DFT results

crystal	space group	case	method	remark	result	experimental value
MoCrRu4ZnAl	P4/mmm	-	DFT-PBEsol	-	largest atomic moment 1.35 μB; magnetisation 0.00 T; size of the spin polarisation at Fermi level 0.00 %; lead of parallel spins over the best other order -12 meV per magnetic atom	-
(110) cubic HfSb surface	P2₁3	-	DFT-PBEsol	-	work function 4.49 eV	-
cubic NaCu₃Zn₂Ru₂O₁₂	Pn3̄	-	r2SCAN+U	-	shear modulus 82 GPa; Young's modulus 214 GPa	-
cubic Te	Pm3̄m	-	r2SCAN+rVV10	-	volume 31.9 Å³/atom	Te (P3121): volume = 33.99 Å³/atom (diffraction)
monoclinic YCoHfN₃	Cm	-	DFT-r2SCAN	-	energy of formation -1.32 eV/atom	-
monoclinic Ga₃S₇	Cm	-	r2SCAN+rVV10	-	volume 23.1 Å³/atom	-
tetragonal W₃Ni	P4/nmm	-	DFT-r2SCAN	-	volume 14.6 Å³/atom	-
(101̄1) trigonal ZrTi₃Mn₆Co₂ surface	P3m1	-	DFT-r2SCAN	-	surface energy 2.14 J/m2	-
(101) monoclinic Fr₃RbPt₂BiSb₃ surface	Pm	-	r2SCAN+rVV10	may be polar	surface energy 0.35 J/m2	-
monoclinic Zn₂Ru₂O₅	P2₁/m	-	the learned potential PET-MAD, at its own relaxed structure and not DFT's	-	volume in a learned potential, at its own relaxed structure 11.31 Å³ per atom; formation energy in a learned potential, at its own relaxed structures -1.225 eV per atom; energy above rivals in a learned potential, at its own relaxed structures 104 meV per atom	-
monoclinic Mo₂SiO₆	P2₁	-	DFT-r2SCAN	-	energy of formation -2.36 eV/atom	-
orthorhombic Hf₂Ag₃B₃	Cmcm	-	DFT-r2SCAN	-	density 11.10 g/cm³; energy above competing phases 34 meV/atom; cohesive energy 5.57 eV/atom; states at Fermi level 0.22 per eV per atom	-
triclinic Au₃AlO₄	P1̄	-	DFT-r2SCAN	-	shear modulus 50 GPa; Young's modulus 134 GPa	-
(001) monoclinic K₅Ag₆TbCu₂F₃₂ surface	P2	-	DFT-r2SCAN	-	surface energy 0.89 J/m2	-
(210) cubic LiBa₂BrO₆ surface	Fm3̄m	-	DFT-r2SCAN	-	surface energy 0.83 J/m2	-
rhombohedral LaTi₄Pd₂	R3̄m	-	DFT-r2SCAN	the magnetic order is undecided	net moment 0.00 μB/atom	-
tetragonal ordered Cd₀.₅Zn₀.₅Te	I4̄2d	-	r2SCAN+rVV10	-	net moment 0.00 μB/atom	-
cubic Fe₃CrO₆	Ia3̄	-	r2SCAN+U	-	bulk modulus 207 GPa	-
orthorhombic WMo₂N₆	Cmcm	-	DFT-HSE06	-	theoretical band gap 1.51 eV	-
cubic VWCu₂	F4̄3m	-	DFT-r2SCAN	-	density 11.25 g/cm³; energy above competing phases 495 meV/atom; cohesive energy 4.65 eV/atom; states at Fermi level 1.11 per eV per atom	-
monoclinic ScMoN₃	C2/m	-	DFT-r2SCAN	-	density 4.73 g/cm³; cohesive energy 5.83 eV/atom	-
(011̄2) rhombohedral ScTi₄Co₃Pd₁₂ surface	R3m	-	DFT-r2SCAN	-	surface energy 1.88 J/m2	-
Al2SnO5	C2/c	-	r2SCAN+rVV10	-	density 5.28 g/cm³; energy above competing phases 63 meV/atom; cohesive energy 5.93 eV/atom	-
orthorhombic TaIr₂	Immm	NM calculation	DFT-r2SCAN	-	energy of formation -0.49 eV/atom	-
Cu5O4	P-1	-	DFT-HSE06	-	theoretical band gap 1.81 eV	-
monoclinic SrBC₂	P2₁/c	-	r2SCAN+rVV10	-	bulk modulus 99 GPa	-
triclinic (Te₄)(S₂O₆)	P1̄	-	r2SCAN+rVV10	-	net moment 0.00 μB/atom	-
monoclinic GaAl(AsO₄)₂	P2₁/m	-	DFT-HSE06	-	volume 11.0 Å³/atom	-
orthorhombic Pa₂CrSi₂	Cmmm	-	DFT-r2SCAN	-	largest atomic moment 2.96 μB; magnetisation 0.00 T; size of the spin polarisation at Fermi level 0.00 %; lead of parallel spins over the best other order -57 meV per magnetic atom	-
orthorhombic Sc(AsF₆)F₂	Pmn2₁	-	r2SCAN+rVV10	-	net moment 0.00 μB/atom	-
LaCoPt4	P6/mmm	double counting: fixed, kelvin: 600	PBEsol+DMFT at 600 K with a fixed double counting, paramagnetic	-	paramagnet's gap by DMFT 0.0 eV; mass enhancement by DMFT 2.10; electronic heat capacity coefficient γ by DMFT, per formula unit 29.8 mJ/(mol K²); paramagnet's largest lasting local moment along one axis by DMFT 1.10 μB; largest instantaneous local moment along one axis by DMFT 1.67 μB	-
MnNiAs	P-62m	-	DFT-r2SCAN	-	energy of formation -0.40 eV/atom	-